derived from a Pourbaix diagram (r2SCAN+U, with tabulated energies of ions and oxides) gives ilmenite TiNiO₃ a max. ΔG_pbx per Ni atom (pH 14, 0.6 to 1.5 V) of 0.32 eV. derived from a Pourbaix diagram (r2SCAN+U, with tabulated energies of ions and oxides) gives Ni3Fe3O8 (R-3m) a max. ΔG_pbx per Ni atom (pH 14, 0.6 to 1.5 V) of 0.26 eV.